Computed values

## Al₃Ta₂Sc₂ (space group P6/mmm, hexagonal), +1% biaxial strain in the (0001) plane
DFT (PBE) results
calculated Eg: 0.0 eV

## Cs5RbBr6 (space group P2/m)
DFT (PBE) results
Hill-averaged shear modulus GH: 6.64 GPa
VRH Young's modulus: 16.92 GPa

## Pb2HfZrO6 (space group R3m), +2.4% biaxial strain in the (11-20) plane, other dimensions held
DFT (PBE) results
calculated Eg: 3.1 eV

## SnTiPb₂O₆ (space group I4mm, tetragonal), +0.8% biaxial strain in the (001) plane
r2SCAN meta-GGA results
harmonic mean of the directional hole effective masses: 0.677 mₑ
strain-induced change in total energy: 1.235 meV atom⁻¹
⟨σ∥⟩ (tension positive): 2.151 GPa

## LiMnBi2 (space group P4/nmm)
DFT (PBEsol) results
remark: not the ground state
density: 8.714 g/cm^3
mean NN distance: 2.925 Å
a: 4.402 Å
lattice constant c: 9.436 Å
avg. NN distance at the Li site (12 neighbors): 3.203 Å

## Ni₃Co₃Ru₂ (space group P4̄m2, tetragonal), on the lattice of Fe2Co3Ni3
DFT (PBEsol) results
net magnetic moment μ: 0.5 μ_B/atom

## TiO2 (space group P3121)
rigid-ion Morse (force field) results
average volume per atom: 19 A^3/atom
experimental value: TiO2 (P42/mnm): volume = 10.40 Å³/atom (diffraction)

## fcc tantalum
DFT (PBE) results
average volume per atom: 19 A^3/atom
experimental value: Ta (P-421m): volume = 18.41 Å³/atom (diffraction)

## lanthanum yttrium oxide (space group P3m1, trigonal)
revPBE results
CBM effective mass: 1.06 mₑ

## Mn₂CsP₂ (space group I4/mmm, tetragonal)
DFT-LDA results
remark: doubtful: the run may have ended in a false, metastable or unconverged electronic or spin state
softest optical mode frequency at q = 0 (negative if unstable): 78.55 1/cm

## MoZrTi₂Si₄ (space group Pm, monoclinic), -2% uniaxial strain along [001]
PW91 results
remark: doubtful: the cell may not be fully relaxed
density of states within about 0.2 eV of the Fermi energy: 0.585 states/eV per atom

## magnesium iodide (space group P6₃mc, hexagonal)
PET-OMat-S+D3(BJ) (machine-learned potential) results
average volume per atom: 34 A^3/atom
experimental value: MgI2 (P-3m1): volume = 34.18 Å³/atom (150 K, diffraction)

## CdZnSeTe (space group P3m1, trigonal), -1% biaxial strain in the (11-20) plane
DFT (PBEsol) results
strain along the (112̄0) plane normal: 1.013 %

## Ge₂SiN₄ (space group Cc, monoclinic), -1.5% biaxial strain in the (010) plane
DFT (PBEsol) results
CBM effective mass: 0.31 mₑ

## Zn₂NCl (space group R3m, rhombohedral), -2% biaxial strain in the (0001) plane
PBE+D3 results
strain-induced change in total energy: 8.638 meV atom⁻¹
⟨σ∥⟩ (tension positive): -4.225 GPa

## Zn₄Hg₄S₇Se (space group P3m1, trigonal), -3% uniaxial strain along [0001]
Stillinger-Weber (force field) results
average volume per atom: 23 A^3/atom